phonons alone in r2SCAN, at 300 K run on InZr4N3 (indium zirconium nitride) [P6_3/mmc, No. 194] finished: r2SCAN electron mean free path at room temperature, including any spin-orbit correction = 5.5 nm, phonon contribution to the electrical resistivity at room temperature = 61.71 μΩ·cm
an independent-particle absorption spectrum (r2SCAN, shifted to HSE06's gap) run on Mg3MoO6 (magnesium molybdenum oxide) [R3, No. 146] finished: theoretical absorption onset offset E_onset − E_g = 0.17 eV
r2SCAN+rVV10 run on PbCu2O2 [C2/c] finished: theoretical energy gap = 0.76 eV [experimental value: band gap 1.7 eV (powder, optical measurement)]
HSE06, on the structure from r2SCAN+U, of the electrons alone, at long wavelengths run on Ni2Mn3O8 (nickel manganese oxide) [C2/m, No. 12] finished: index of refraction calculated with HSE06 = 2.486, birefringence Δn calculated with HSE06 = 0.382